Simulation summary

Calculations on Lu5Sc2NbSn16 (P-1) with r²SCAN yield a compression modulus of 70 GPa. Calculations on LaNb3O9 (Pna2_1) with r²SCAN yield a compression modulus of 169 GPa. With r2SCAN+rVV10, we obtain for Na6Bi2O (C2/c) a compression modulus of 23 GPa. Calculations on alpha-lanthanum(III) sulfide with r²SCAN yield a compression modulus of 74 GPa. With r2SCAN+rVV10, we obtain for K4(HNO3)3(NO3)4 (P1) a compression modulus of 16 GPa. Calculations on NdOsSi3 (I4mm) with r²SCAN yield a compression modulus of 129 GPa. With r²SCAN, we obtain for BaSrRu4As4 (P4/mmm) a compression modulus of 85 GPa. Calculations on Ba8Ti3Ta4O24 (P-3m1) with r²SCAN yield a compression modulus of 144 GPa. Calculations on Ba4Lu2ScHO7I2 (I4mm) with r²SCAN yield a compression modulus of 38 GPa. Calculations on V47CrGa15BC16 (Pm) with r²SCAN yield a compression modulus of 194 GPa. With r²SCAN, we obtain for NiAg71Al8 (Pm) a compression modulus of 106 GPa. Calculations on Ta5Mo10ZnGe5C12 (P31m) with r²SCAN yield a compression modulus of 241 GPa. Calculations on Hf2Zn2GeSi (I4mm) with r²SCAN yield a compression modulus of 127 GPa. Calculations on Fe8TiO14 (R3) with r2SCAN+U yield a compression modulus of 203 GPa. With r²SCAN, we obtain for PtGaSi (F-43m) a compression modulus of 148 GPa. With r²SCAN, we obtain for UTaC2 (P6_3/mmc) a compression modulus of 244 GPa. With r2SCAN+rVV10, we obtain for KNaSr3Ir8Si8 (I4mm) a compression modulus of 76 GPa. Calculations on L12 Mg3In with r²SCAN yield a compression modulus of 45 GPa. With r²SCAN, we obtain for Ba4IrO7 (P-1) a compression modulus of 78 GPa. Calculations on NaNi2O4 (P2_1/m) with r2SCAN+U yield a compression modulus of 90 GPa. Calculations on olivine lithium ferrophosphate with r2SCAN+U yield a compression modulus of 100 GPa. In experiments on it, the bulk modulus is 99 GPa (olivine, powder, 300 K, equation of state from X-ray diffraction). With r²SCAN, we obtain for Ti12Pt2Au4C9 (C2/m) a compression modulus of 195 GPa. With r²SCAN, we obtain for RbScF4 (Cmc2_1) a compression modulus of 30 GPa. With r2SCAN+rVV10, we obtain for YHf2O5Cl (P2_1/c) a compression modulus of 84 GPa.